Computed values

compound	space group	system	experimental value	functional	result
LaScO3	R-3, no. 148	in the LaLuO3 lattice	unstrained LaScO3 (Pnma): band gap 6.0 eV (onset of optical conductivity)	HSE06	computed direct band gap 5.601 eV
KCaBiI6	P312, no. 149	-	-	DD-RSH-CAM	computed direct band gap 4.578 eV
SiC	Imm2, no. 44	external pressure of 8 GPa	SiC (3C, F-43m) at ambient pressure: smallest direct gap 5.8 eV (X5v-X1c critical point transition, assigned with band calculation, reflectivity)	r2SCAN	computed direct band gap 1.932 eV
NaGaS2	P-3m1, no. 164	in the NaInS2 lattice	-	HSE12	computed direct band gap 2.929 eV
Li2NbBiO6	R-3, no. 148	-	-	HSE06	computed direct band gap 3.312 eV
Zr2CN4	P-3m1, no. 164	-	-	HSE06	computed direct band gap 3.340 eV; harmonic average of the effective mass of holes over crystal directions 2.156 m_e
Ar	Pm-3n	at 6 GPa	Ar (Fm-3m) at ambient pressure: band gap 14.16 eV (limit of the j=3/2 exciton series)	HSE06+D3	computed direct band gap 10.51 eV
alpha-AgAlO2	-	-	-	GW (G0W0@HSE06)	computed direct band gap 4.105 eV
MgZn2S2Se	I-4m2, no. 119	-	-	HSE06	computed direct band gap 3.189 eV
Sb2S2Te	R-3m, no. 166	+1.5% biaxial strain parallel to (0001)	-	HSE06+D3(BJ)	computed direct band gap 1.222 eV
chalcopyrite BeSiN2	I-42d	-1.5% biaxial strain in the (100) plane	-	optB86b-vdW	computed direct band gap 3.505 eV
r-BN	-	ε_[11-20] = -2%, uniaxial	BN (hexagonal (layered), P63/mmc): smallest direct gap 6.42 eV (film, 300 K, photocurrent excitation spectroscopy)	LDA	computed direct band gap 4.592 eV